First-principles data

Ba$_{2}$TiSnO$_{6}$ (P4/mmm, No. 123), +1.2% equibiaxial strain in (001) by PBEsol => calculated band gap 1.82 eV
YAl$_{3}$N$_{4}$ (P3m1, No. 156) by HSE06 => calculated band gap 3.40 eV
NaLaTi2O6 (I-42m), -2.4% biaxial strain in the (001) plane by MS2 => calculated band gap 2.55 eV
HfSi$_{5}$N$_{8}$ (I$\bar{4}$, No. 82) by HSE06@PBE => calculated band gap 4.78 eV
Sr$_{2}$CuWO$_{6}$ (strontium copper tungstate) (Fm$\bar{3}$m, No. 225) by LDA => calculated band gap 0.00 eV
Li$_{8}$HfO$_{6}$ (R$\bar{3}$, No. 148), uniaxially strained by +1% along [0001] by HSE06@PBE => calculated band gap 7.16 eV
W$_{2}$MoReS$_{8}$ (P3m1, No. 156), at p = 2 GPa by PBE => calculated band gap 0.00 eV
Ru$_{3}$Rh$_{2}$Al$_{5}$ (P4/mmm, No. 123), -1% equibiaxial strain in (100) by PBE => calculated band gap 0.00 eV
MnSe$_{2}$ (manganese diselenide) (Fd$\bar{3}$m, No. 227), in the unit cell of MnS$_{2}$ by HSE06 => calculated band gap 0.00 eV
Zr$_{3}$Si$_{3}$N$_{8}$ (P$\bar{6}$, No. 174) by HSEsol => calculated band gap 3.17 eV
HgMg$_{3}$S$_{2}$Se$_{2}$ (P3m1, No. 156) by PBEsol => calculated band gap 1.07 eV
ScBiSe2Te (R3m) by GW (G₀W₀@PBE) => calculated band gap 1.09 eV
YAgO$_{2}$ (P6$_{3}$/mmc, No. 194) by WC => calculated band gap 2.53 eV
TeSe11 (C2), -1.2% biaxial strain in the (001) plane by HSE06@PBE => calculated band gap 0.72 eV
HfAl (P-6m2), +2% uniaxial strain along [1-100] by PBE => calculated band gap 0.00 eV
Pb$_{2}$ZrSnSe$_{6}$ (Cm, No. 8), under +0.75% shear between [100] and [010] by PBE => calculated band gap 0.71 eV
HfTi2VO8 (Cm) by PBEsol => calculated band gap 0.24 eV
ordered CdSe$_{0.5}$Te$_{0.5}$ (R3m, No. 160), -2% equibiaxial strain in (0001) by PBE+D3(BJ) (remark: doubtful: the gap is so narrow that the bands may be crossed or inverted) => calculated band gap 0.11 eV
MnPtNi$_{6}$ (Fm$\bar{3}$m, No. 225) by PBE => calculated band gap 0.00 eV
LiGaAsCl (I2$_{1}$2$_{1}$2$_{1}$, No. 24) by RPBE => calculated band gap 1.32 eV
ordered Mg$_{0.2}$Zn$_{0.8}$O (R3m, No. 160), +3% equibiaxial strain in (0001) by PBE => calculated band gap 0.86 eV; vs measured: Mg0.2Zn0.8O (wurtzite, P63mc): band gap = 3.58 eV (film, 300 K, UV-Vis transmittance and reflectance)
ordered GaTe$_{0.5}$Se$_{0.5}$, nanosheet by HSE06 => calculated band gap 1.99 eV
RbAu5 (P6/mmm) by WC => calculated band gap 0.00 eV
stannite Ag$_{2}$ZnSnTe$_{4}$ by HSEsol => calculated band gap 0.27 eV